Simulation summary

Pu2SOF2 (P-4m2), ordered, space group P-4m2, 33% unlike pairs / DFT (PBEsol) / net moment: 1.67 μB/atom
Zn3SSeTe (Imm2), uniaxial ε_[010] = +3%, ε_⊥ = 0 / HSE06@PBE / calculated smallest direct gap: 1.783 eV
InSbTe2 (Imma) / DFT (PBEsol) / energy relative to the R-3m order: 10.24 meV/atom
Fe2Pd2Ni5 (C2/m) / DFT (PBEsol) / shortest distance from Fe to its first shell of neighbours: 2.425 Å / longest distance from Fe to its first shell of neighbours: 2.692 Å
zinc dichloride (ZnCl2), ultrathin sheet, strained +1.5% along both in-plane axes / PBEsol+U / ionization energy: 7.92 eV
C10H4N2S2 (P21/c) / r²SCAN+D3(BJ) / lattice constant a: 3.819 Å / lattice constant b: 9.754 Å / lattice constant c: 11.77 Å / density: 1.639 g/cm³ / mean distance to the nearest neighbour: 1.238 Å / β of the conventional cell: 92.36 °; vs measured: a = 3.908, b = 9.883, c = 12.009 Å (single crystal, 293 K, single-crystal X-ray diffraction, on the paper's own axes)
Mo2IrCo2Pt3 (Pmm2) / DFT (PBEsol) / volume: 13.9 Å³/atom
K2TlPO4 (Imm2), biaxially strained by +1.5% in the (001) plane / r²SCAN+D3(BJ) (remark: doubtful) / hole mass (harmonic mean over directions): 1.556 m_e
Na2AgTl3S6 (C2/m) / hybrid DFT (HSE06) / calculated band gap: 1.02 eV
PuGe3 (Pm-3m) / DFT (PBEsol) (remark: not the ground state) / density of states within about 0.4 eV of the Fermi level: 1.272 states/eV per atom / largest spin moment on one atom: 4.636 μB
Au2CuGa (P4/mmm), lattice parameters set to Pt2CuGa values / DFT (LDA) / density of states within about 0.2 eV of the Fermi level: 0.285 states/eV per atom / mean Fermi velocity: 10.79 10⁵ m/s
Rb3OsS4 (I4/mmm) / DFT (r2SCAN) / volume: 29.7 Å³/atom
strontium hexafluorogermanate (SrGeF6) (R-3m) / DFT (r2SCAN) / bulk modulus: 67 GPa
Nb2BiS6 (C2/m), -0.5% biaxial strain in the (001) plane / PET-MAD-S 1.6 (machine-learned potential) / volume: 23.8 Å³/atom
CrPt3Se8 (C2/m) / r²SCAN+rVV10 / net moment: 0.23 μB/atom
La2CoLiC (P4/mmm) / optB88-vdW / density of states within about 0.2 eV of the Fermi level: 0.610 states/eV per atom
Ca3Ag2Ga (P4/mmm), biaxially strained by +2% in the (100) plane, cell otherwise fixed / hybrid DFT (HSE06) / calculated band gap: 0.00 eV
NbRh4Al (F-43m) / DFT (LDA) / energy of formation: -0.22 eV/atom
TaRu4Ge3 (I4/mmm) / DFT (r2SCAN) / energy of formation: -0.28 eV/atom
Mg4Sn3GeAs8 (P1), uniaxial ε_[001] = +2%, ε_⊥ = 0 / hybrid DFT (HSE06) / calculated smallest direct gap: 1.277 eV / energy relative to the unstrained cell: 2.729 meV/atom / uniaxial stress, positive in tension: 1.722 GPa
NbMnIrAl (F-43m) / MACE-MPA-0 (machine-learned potential) / shear modulus (Hill average): 69.61 GPa / Young's modulus (Hill average): 185.1 GPa / elastic constant C11: 227.8 GPa / elastic constant C12: 158.0 GPa / elastic constant C44: 110.2 GPa / Poisson's ratio (Hill average): 0.330
Hf2GeSiO8 (P-4m2) / DFT (LDA) / calculated smallest direct gap: 2.978 eV
KGaGeO4 (I-4), -2% strain applied along the [110] axis / CHGNet 0.3.0 (machine-learned potential) / volume: 17.1 Å³/atom
PbCd2S3 (P3m1) / GLLB-SC / mean electron mass: 0.38 m_e
Cu3Au-type PtNi3, biaxially strained by -1% in the (111) plane / DFT (LDA) / calculated band gap: 0.00 eV
Zr3Rh2Pt (P4/mmm) / MS-PBEl / volume: 17.9 Å³/atom
PdSnBiSb (Pm) / DFT (r2SCAN) / density of states within about 0.2 eV of the Fermi level: 0.322 states/eV per atom
Pt2Ge3Se5 (R-3m) / v2-sregTM (remark: doubtful) / density of states within about 0.2 eV of the Fermi level: 0.447 states/eV per atom
Ca2FeBiO6 (C2/m) / DFT (PBEsol) (remark: not the ground state; doubtful) / energy of formation: -1.95 eV/atom
Pt3Ag5 (Cmmm) / PET-MAD-S 1.6 (machine-learned potential) / volume: 16.4 Å³/atom
AlBNP (C2/m), P = 5 GPa / rev-vdW-DF2 / volume: 12.3 Å³/atom
C11b Cr2Al (I4/mmm), +1% strain applied along the [001] axis / DFT (PBEsol) / volume: 12.3 Å³/atom